DFT results

With HSE06, we obtain for Sn2GeSi2 in R-3m (-1.6% biaxial strain in the (0001) plane) a volume of 25.5 Å³/atom.

Calculations on ScHfAl4 in F-43m with r2SCAN (remark: without LO-TO splitting) yield a top optical phonon of 495 cm-1.

Calculations on CaIO₆RbSr in R3 (at 2.5 GPa) with r2SCAN yield a static permittivity of 8.6.

Calculations on ordered AlAs₀.₂₅P₀.₇₅ in Pmm2 with HSE06 yield a volume of 21.1 Å³/atom.

Calculations on MgRhZn in Pm with WC yield a computed band gap of 0.00 eV.

With PET-OMAD-S (machine-learned potential), we obtain for CaIr₂Zr₂ in I4/mmm (-3% biaxial strain in the (001) plane) an energy relative to the unstrained cell of 21.46 meV/atom and a mean in-plane stress, positive in tension of -5.102 GPa.

Calculations on SrPdZn in P-6m2 with HSEsol yield a density of states within about 0.2 eV of the Fermi level of 0.380 states/eV per atom and a mean Fermi velocity of 7.412 10⁵ m/s.

With PET-OMat-S (machine-learned potential), we obtain for ordered Hg₀.₂Zn₀.₈Te in R3m (at 0.5 GPa) a lowest optical phonon at the zone centre (negative if imaginary) of 21.34 cm⁻¹.

Calculations on GeLi₂PbS₃Se in Cm (+1% biaxial strain in the (010) plane) with LDA yield an energy relative to the unstrained cell of 1.026 meV/atom and a mean in-plane stress, positive in tension of 0.792 GPa.

Calculations on Au₅Mn in P6̄2m (+2.25% shear strain between [0001] and [1-100]) with HSE06 yield a computed band gap of 0.00 eV.

With PBEsol, we obtain for CaSiAs2 in I-42d a mean electron mass of 0.45 m_e.

Calculations on CuTa₂W in Fm3̄m with HSE06 (remark: without LO-TO splitting) yield a top optical phonon of 186 cm-1.

Calculations on MoS₄Ti in R3m with rVV10 yield a volume of 18.9 Å³/atom.

With vdW-DF3-opt1, we obtain for WSnS2Se2 in P-3m1 an energy of formation of -0.37 eV/atom.

With r2SCAN, we obtain for Mn2AlB2 MAB phase in Cmmm (+2% uniaxial strain along [100]) a density of states within about 0.2 eV of the Fermi level of 0.321 states/eV per atom, a spin polarisation near the Fermi level of 55.59 %, a largest spin moment on one atom of 0.529 μB, an energy relative to the unstrained cell of 3.864 meV/atom and a uniaxial stress, positive in tension of 7.242 GPa. Experiment gives unstrained Mn2AlB2 (Cmmm) an ordered moment of 0.71 μB (for Mn, 1.6 K, neutron powder diffraction).

With r2SCAN, we obtain for CdPbSe₄Sn₂ in C2/m an energy of formation of -0.53 eV/atom.

Calculations on FeSi-type AlPt with EAM (force field) yield a lowest optical phonon at the zone centre (negative if imaginary) of 46.74 cm⁻¹.

Calculations on AsS₂Sb₂ in C2/m (at 3 GPa) with optB88-vdW yield a density of states within about 0.2 eV of the Fermi level of 0.019 states/eV per atom.

Calculations on CoRh₂Zn in Cmmm (on the lattice of IrRh2Zn) with HSE06 (remark: doubtful; without LO-TO splitting) yield a top optical phonon of 242 cm-1.

With r2SCAN+D3(BJ), we obtain for H₄KMgRb in I4mm (at 5 GPa) a volume of 13.8 Å³/atom.

Calculations on Cd₂Ga₂Sr in I4/mmm with PBEsol yield a resistivity from phonons at 300 K (in the basal plane) of 14.14 μΩ cm, a resistivity from phonons at 300 K (along c) of 8.090 μΩ cm, an electron-phonon coupling constant λ of 0.330 and an electrons' mean free path at 300 K of 12.94 nm.

With HSEsol+SOC, we obtain for Au₂MgSn₂Sr in P3̄m1 (on the lattice of SrMgAu2Ga2) a density of states within about 0.2 eV of the Fermi level of 0.288 states/eV per atom.

Calculations on K2HgPbO4 in P2/m with LDA yield a lowest optical phonon at the zone centre (negative if imaginary) of 50.96 cm⁻¹.

With HSE06, we obtain for NaAgAlF6 in C2 (remark: without LO-TO splitting) a top optical phonon of 618 cm-1.

With MACE-MPA-0 (machine-learned potential), we obtain for Ni₃Si₂Zn in P6/mmm an energy of formation of -0.39 eV/atom.

Calculations on L12 MnNi₃ (-1.6% biaxial strain in the (001) plane) with HSE12s yield a computed band gap of 0.00 eV. In the lab, unstrained MnNi3 (ordered fcc, Pm-3m) shows a band gap of 0 eV (metallic, no gap).

With PBEsol, we obtain for CMoN₅Ta₅ in P3m1 a volume of 10.6 Å³/atom.

With PET-MAD-S 1.6 (machine-learned potential), we obtain for AlGa₂InSb₄ in I4̄ (+2% uniaxial strain along [110]) a lowest optical phonon at the zone centre (negative if imaginary) of 53.10 cm⁻¹.

Calculations on zirconium germanate in I4₁/a (+1.5% biaxial strain in the (001) plane, other dimensions held) with HSE06 yield a computed band gap of 5.59 eV.

With PBEsol, we obtain for KLaIn2Br6 in R3 (on the lattice of KYIn2Br6) a static permittivity of 10.2.

With r2SCAN+D3(BJ), we obtain for BaF₅Y in P4/mmm (-2.25% biaxial strain in the (001) plane, other dimensions held) an energy relative to the unstrained cell of 12.17 meV/atom and a mean in-plane stress, positive in tension of -6.539 GPa.

Calculations on Pb₃SeSn₂Te₄ in R3̄m (+1.6% biaxial strain in the (11-20) plane) with PBEsol yield a lowest optical phonon at the zone centre (negative if imaginary) of 12.69 cm⁻¹.